Formula, Space group, System, Theory, Remark, Ionization potential [eV], experimental value
WO2, R3m, "sheet, 4 layers", PBE, -, 6.44, -
mercury telluride (110), F-43m, film thickness 14.0 Å, PBEsol, -, 4.83, HgTe (F-43m): ionisation energy = 5.5 eV (photoelectric threshold)
magnesium oxide, -, "(001) thin film, ~8 Å thick", PBEsol, -, 5.38, -
aluminum nitride (10-10), -, film thickness 5.4 Å, HSE06@PBE, -, 6.60, "AlN (P63mc): ionisation energy = 9.5 eV (air-exposed epitaxial film, unchanged after sputter and anneal, synchrotron ARUPS)"
Pb5SSe2Te2 (11-20), R3m, film thickness 8.8 Å, RPBE, -, 4.61, -
gallium phosphide (110), -, film thickness 5.8 Å, PBE+D3, -, 5.27, ionisation energy = 6.01 eV ((110) face)
GeSnSSe (11-20), R3m, film thickness 8.0 Å, LDA, -, 4.88, -
ordered Sn0.5Si0.5O2 (010), Pc, film thickness 10.7 Å, HSE06@PBE, -, 9.31, -
Al3PAs2 (100), I-4m2, film thickness 7.9 Å, HSE06@PBE, -, 5.89, -
SnPtS2Se2, C2/m, "sheet, 3 layers", r2SCAN+rVV10+SOC, -, 5.64, -
GaBP2 (11-20), P3m1, film thickness 7.0 Å, optB88-vdW, -, 5.21, -
lanthanum copper oxyselenide (100), P4/nmm, film thickness 4.0 Å, r2SCAN+D4, -, 4.04, -
InGaAsBi (11-20), R3m, film thickness 11.0 Å, PBEsol, -, 4.40, -
stannite copper cadmium germanium selenide (100), I-42m, film thickness 14.3 Å, PBE, -, 5.43, -
hexagonal sodium antimonide (0001), -, film thickness 18.9 Å, PBE, -, 2.86, "Na3Sb (P63/mmc): ionisation energy = 3.1 eV (film, photoelectric threshold energy, photoemission threshold)"
baddeleyite titanium dioxide (001), -, film thickness 7.5 Å, PBE, -, 7.64, "TiO2 (P42/mnm): ionisation energy = 7.57 eV (single crystal, (001) face, UPS work function plus XPS valence-band edge)"
MgTiN2 (001), Pnma, film thickness 3.6 Å, PBE, -, 4.66, -
AsSbSTe2, R3m, "sheet, 1 layer", LDA, -, 5.12, -
Sr2ScVO6 (100), I4/m, film thickness 5.5 Å, PBEsol, -, 5.66, -
β-Ga2O3, C2/m, "(100) surface, 18.2 Å film", PBE0@PBE, -, 8.79, -
indium monoselenide, -, free-standing 2D crystal, PBE0@PBE, -, 6.81, -
Sn2BiNbO6, R3, "free-standing 2D crystal, 1L", rev-vdW-DF2, -, 5.70, -
ordered InTe0.5Se0.5, Cm, "free-standing 2D crystal, 1L", PBEsol+D3, doubtful, 5.62, -
TiSiO4, Cmmm, "(100) surface, 9.4 Å film", PBEsol, -, 7.52, -
Hf2Zr2Se5S3, -, free-standing 2D crystal, TPSS, -, 5.88, -
MnCoF4, -, "(100) thin film, ~10 Å thick ({110} of the parent tetragonal lattice), outermost F replaced by Cl", r2SCAN, -, 5.72, -
In3Al2PAs4 (010), Cm, film thickness 4.2 Å, HSE03, -, 5.70, -
Cd3Br4Cl2, P-1, "free-standing 2D crystal, 2-layer", rev-vdW-DF2, -, 7.48, -
silicon (001), -, H-capped slab of thickness 6.8 Å, PBE, -, 5.29, -
In4NP2As (11-20), R3m, film thickness 4.1 Å, PBE, -, 5.35, -
2H-WSSe, P6_3mc, "free-standing 2D crystal, 1L", r2SCAN+D3(BJ), doubtful, 5.28, -
InGaSeTe, R3m, "free-standing 2D crystal, 2-layer", LDA, doubtful, 5.05, -